With PET-OMAD-S (machine-learned potential), we obtain for TaVMoC₂ in R3m a G_VRH of 109.4 GPa, a polycrystalline Young's modulus (Hill) of 287.5 GPa, an elastic tensor component C11 of 438.5 GPa, an elastic tensor component C12 of 137.8 GPa, an elastic tensor component C13 of 188.2 GPa and an elastic tensor component C33 of 418.3 GPa.

Calculations on Fe5W3 in Im-3m with AM05 (remark: doubtful: it includes the strain energy of another functional's geometry) yield an E_f of 0.18 eV per atom.

Calculations on cubic perovskite CsCdF₃ in Pm3̄m (+1% biaxial strain in the (111) plane) with PET-OMat-S (machine-learned potential) yield a mean atomic volume of 19.2 Å³/atom.

With GGA-PBEsol, we obtain for α-Ga₄GeO₈ (+2.25% shear strain between [010] and [001]) an electron band mass of 0.26 m_0.

Calculations on wurtzite GaN in P6₃mc (at 12 GPa) with GW (G₀W₀@PBE) yield a theoretical E_g^dir of 3.393 eV. As measured, GaN (P63mc) at ambient pressure has a band gap of 3.39 eV (300 K).

With GGA-PBE, we obtain for In₂AlP₂As in Imm2 an electron band mass of 0.09 m_0.

Calculations on orthorhombic MgGeN2 in Pna21 (+3% biaxial strain in the (001) plane) with vdW-DF-cx yield a hole effective mass m_h* harmonically averaged over directions of 0.520 m_0.

With HSEsol, we obtain for Mo₃CrN₄ in C2/m (at 15 GPa) a theoretical bandgap of 0.00 eV.

With GGA-PBEsol, we obtain for Mn₃Fe₃Ga₂ in Amm2 (-1.5% biaxial strain in the (010) plane) (remark: doubtful) a magnetic moment of 1.40 Bohr magnetons per atom.

Calculations on cubic BaZrO₃ in Pm3̄m (started as Pm-3m) with GGA-PBEsol yield a VRH Poisson's ratio of 0.247, a polycrystalline longitudinal sound velocity of 6.875 km/s, a polycrystalline transverse sound velocity of 3.983 km/s and an elastic Debye temperature θ_D of 537.0 K. As measured, it has a Poisson's ratio of 0.237 (polycrystal, 96% dense, 298 K) and a Debye temperature of 544 K (from elastic constants, ultrasonic pulse echo).

With DFT-LDA, we obtain for gahnite (ZnAl₂O₄) (remark: doubtful: it includes the strain energy of another functional's geometry) an E_f of -3.17 eV per atom. Measurements on ZnAl2O4 (Fd-3m) find a formation enthalpy of -2067 kJ/mol (cubic).

With GFN1-xTB (tight binding), we obtain for ordered Ge₀.₂Si₀.₈ in R3m (+2% uniaxial strain along [0001]) a mean atomic volume of 22.7 Å³/atom.

With GGA-PBEsol, we obtain for Na₂PdC₂ in P3̄m1 (-1.2% biaxial strain in the (0001) plane) an electron band mass of 0.21 m_0.

Calculations on MgMn6Sn6 in P6/mmm with GGA-PBE yield a density of electronic states g(E) within roughly 0.4 eV on either side of the Fermi level of 0.601 states/eV per atom, a spin polarization near the Fermi level of -29.58 % and a largest local spin magnetic moment μ_spin of 2.451 μB. When it is measured, the ordered moment is 2.32 μB (powder, for Mn, 2 K, neutron diffraction).

Calculations on NaLiMn₃O₆ in C2 (+2% uniaxial strain along [100]) with GGA-PBEsol yield a mean atomic volume of 10.6 Å³/atom.

With optB88-vdW, we obtain for Cr₃MoO₁₂ in P4mm a theoretical bandgap of 0.00 eV.

Calculations on Sr2HfTiO6 in P4/mmm with GGA-PBEsol yield an elastic tensor component C33 of 359.8 GPa and an elastic tensor component C44 of 95.76 GPa.

Calculations on Ge₂CO₆ in C222 with GGA-PBEsol yield an E_f of -1.30 eV per atom.

With PET-MAD-S 1.6 (machine-learned potential), we obtain for IrBiS in Pmn2₁ an E_f of -0.31 eV per atom.

Calculations on ordered Mg₀.₅Zn₀.₅O in P4mm (+1.5% uniaxial strain along [001]) with GGA-PBEsol yield a mean strain normal to the load axis of -0.452 %.

Calculations on hcp Ag in P63/mmc with EAM (force field) yield a mean atomic volume of 17.2 Å³/atom. When it is measured, the volume is 17.81 Å³/atom (diffraction).

Calculations on CdZnSSe in P3m1 (+1% biaxial strain in the (0001) plane) with PET-OMat-S (machine-learned potential) yield a lowest zone-center optical phonon frequency (negative if imaginary) of 48.34 cm^-1.

Calculations on Ir₆PtNi in P6̄m2 with GGA-PBEsol yield a density of electronic states g(E) within roughly 0.2 eV on either side of the Fermi level of 1.709 states/eV per atom.

Calculations on MnCoPt in I4mm (+1.5% biaxial strain in the (100) plane, other dimensions held) with GGA-PBEsol yield a ⟨d_NN⟩ of 2.499 Å, a shortest Pt–neighbor distance in the first coordination shell of 2.618 Å and a longest Pt bond length in the first coordination shell of 2.966 Å.